First-principles data

Within r²SCAN with spin–orbit coupling, CuV2S4 (Fd-3m) is found to have a spin contribution to the magnetization of 0.29 T. inverse Heusler Fe2RuGe was studied in r²SCAN with spin–orbit coupling, where its spin contribution to the magnetization equals 1.26 T. Within r²SCAN with spin–orbit coupling, Rb2Cu(O2)Cl4 (I4/mmm) is found to have a spin contribution to the magnetization of 0.15 T. Within r²SCAN with spin–orbit coupling, cubic CrRhAl2 (Fm-3m, cubic) is found to have a spin contribution to the magnetization of 0.69 T. cubic TiVRhIn (F-43m, cubic) was studied in r²SCAN with spin–orbit coupling, where its spin contribution to the magnetization equals 0.55 T. tetragonal Fe2NiGa (P4/mmm, tetragonal) was studied in r²SCAN with spin–orbit coupling, where its spin contribution to the magnetization equals 1.37 T. In experiments on Fe2NiGa (inverse Heusler, Hg2CuTi type, F-43m), the saturation moment per atom is 1.222 μB (SQUID magnetometry). CoNiZnSn (F-43m) was studied in r²SCAN with spin–orbit coupling, where its spin contribution to the magnetization equals 0.31 T. orthorhombic EuMgH4 (Cmc21, orthorhombic) was studied in r²SCAN with spin–orbit coupling, where its spin contribution to the magnetization equals 1.16 T. Within r²SCAN with spin–orbit coupling, orthorhombic Zr2Fe3Ga4 (Fmmm, orthorhombic) is found to have a spin contribution to the magnetization of 0.44 T. cubic Fe3Ge (Pm-3n, cubic) was studied in r²SCAN with spin–orbit coupling, where its spin contribution to the magnetization equals 1.89 T. Measurements on Fe3Ge (hexagonal D0_19 (ε), P63/mmc) find a saturation moment per atom of 1.65 μB (0 K). Within r²SCAN with spin–orbit coupling, cubic Sc4FeGa12 (Im-3m, cubic) is found to have a spin contribution to the magnetization of 0.06 T. Within r²SCAN with spin–orbit coupling, Fe7Ge4 (P-6m2) is found to have a spin contribution to the magnetization of 1.32 T. Within r²SCAN with spin–orbit coupling, rhombohedral LaCo2Zn (R3m, rhombohedral) is found to have a spin contribution to the magnetization of 0.45 T. Within r²SCAN with spin–orbit coupling, cubic YMnRh2 (Fm-3m, cubic) is found to have a spin contribution to the magnetization of 0.79 T. hexagonal Y2Co3Si (P63/mmc, hexagonal) was studied in r²SCAN with spin–orbit coupling, where its spin contribution to the magnetization equals 0.43 T. Within r²SCAN with spin–orbit coupling, cubic TiCoNiGa (F-43m, cubic) is found to have a spin contribution to the magnetization of 0.47 T.